DFT results

| Formula | Symmetry | System | experimental value | Method | Remark | Result |
|---|---|---|---|---|---|---|
| YTa$_{2}$Ni$_{2}$ | I4/mmm | - | - | N12 | - | volume 18 Å^3/atom |
| CaZn2Al2 | P4/nmm | - | - | PET-OMat-S (machine-learned potential) | - | E$_{f}$ -0.3 eV atom⁻¹ |
| Ba2RuInO6 | Fm-3m | +1.5% biaxial strain in the (111) plane | - | r2SCAN meta-GGA | not the ground state; without LO-TO splitting | maximum zone-center phonon frequency (no LO-TO splitting) 739 cm-1 |
| Pb$_{2}$Ge$_{3}$C | Imm2 | - | - | HSE06 hybrid DFT | without LO-TO splitting | maximum zone-center phonon frequency (no LO-TO splitting) 599 cm-1 |
| PtB (platinum monoboride) | P6$_{3}$/mmc | - | volume = 9.91 Å³/atom (diffraction) | r2SCAN meta-GGA | - | volume 11 Å^3/atom |
| NbS (niobium(II) sulfide) | P6$_{3}$/mmc | wurtzite starting geometry | - | DFT (PBEsol) | doubtful | density of electronic states g(E) within roughly 0.2 eV on either side of the Fermi level 1.071 states/eV per atom |
| La4N2Se3 | C2/c | - | - | HSE06 hybrid DFT | - | lowest zone-centre optic mode frequency (negative when imaginary) 68.37 cm-1 |
| Be$_{2}$Si$_{2}$P$_{3}$As | C2 | - | - | DFT (PBEsol) | - | lowest zone-centre optic mode frequency (negative when imaginary) 152.8 cm-1 |
| CaTlInBr$_{4}$ | Cm | - | - | r2SCAN meta-GGA | - | calculated VBM–CBM gap 3.2 eV |
| Ni5GeSi | P4/mmm | - | - | HSE06 hybrid DFT | - | lowest zone-centre optic mode frequency (negative when imaginary) 135.2 cm-1 |
| Rb$_{2}$VCl$_{3}$F | Immm | +0.8% strain applied along the [001] axis | - | HSE06 hybrid DFT | not the ground state | distance from fluorine to the furthest atom in its first coordination sphere 2.111 Å; ⟨ε$_{⊥}$⟩ -0.089 % |
| Ti$_{3}$Cu | Fm$\bar{3}$m | in the Ti$_{3}$Ir lattice | - | r2SCAN meta-GGA | doubtful | maximum site-projected spin moment 1.570 μB |
| LaScSi | P4/nmm | - | - | LAK | - | volume 26 Å^3/atom |
| Ta$_{3}$Te$_{2}$ | I4/mmm | - | - | vdW-DF-cx | - | density of electronic states g(E) within roughly 0.4 eV on either side of the Fermi level 0.538 states/eV per atom |
| VRh$_{3}$ | Pm$\bar{3}$m | -1.5% strain applied along the [111] axis | - | MACE-MPA-0 (machine-learned potential) | - | lowest zone-centre optic mode frequency (negative when imaginary) 125.5 cm-1 |
| β-beryllium monoxide | - | +1% strain applied along the [110] axis | unstrained BeO (hexagonal, P63mc): refractive index = 1.72 (at 589 nm); unstrained BeO (wurtzite, P63mc): exciton binding energy = 175 meV | HSE06+BSE | - | E$_{b}$ (lowest direct exciton) 0.734 eV; n$_{BSE}$(589 nm) 1.754 |
| BaSrMg$_{4}$ | F$\bar{4}$3m | - | - | r2SCAN meta-GGA | - | lattice parameter a 9.232 Å; density 2.720 g/cm^3; avg. NN distance r$_{NN}$ 3.450 Å |
| Ag$_{2}$ScF$_{5}$ | Immm | - | - | r2SCAN meta-GGA | - | distance from fluorine to the furthest atom in its first coordination sphere 2.011 Å |
| Pd$_{3}$Ni$_{3}$Ge$_{2}$Si | P$\bar{6}$2m | - | - | HISS+SOC | - | calculated VBM–CBM gap 0.0 eV |
| Sr$_{2}$Cu$_{2}$TiSe$_{5}$ | C2/m | - | - | r2SCAN meta-GGA | - | density of electronic states g(E) within roughly 0.2 eV on either side of the Fermi level 0.200 states/eV per atom |
| PNbO$_{4}$ | Cmcm | - | - | WC | - | calculated E$_{g}$ (direct) 2.128 eV |
| CaClAt | P4/nmm | - | - | HSEsol | - | calculated VBM–CBM gap 3.8 eV |
| Zn3GaAlS6 | R3m | - | - | DFT (PBEsol) | - | lowest zone-centre optic mode frequency (negative when imaginary) 40.18 cm-1 |
| B3 zinc monoxide | - | under +1.12% shear between [001] and [110] | unstrained ZnO (P63mc): thermal conductivity = 60 W/(m K) (300 K) | DFT (PBEsol) | - | lowest zone-centre optic mode frequency (negative when imaginary) 384.5 cm-1; mean κ$_{lat}$ (T = 300 K) 53.68 W/(m·K); isotopically pure lattice thermal conductivity κ$_{pure}$ at 300 K, averaged over x, y and z 60.17 W/(m·K) |